Calculated properties

According to DFT (PBEsol), the TaSiC₂(112̄0) surface (P6₃mc, No. 186) (film thickness 4.8 Å) has a DOS near E_F (about ±0.2 eV) of 0.311 states/eV per atom.
At the MACE-MPA-0 (machine-learned potential) level, Li₂RhGa (F4̄3m, No. 216) shows a cell volume per atom of 13.6 Å³ per atom. As measured, it has a volume of 13.72 Å³/atom (diffraction).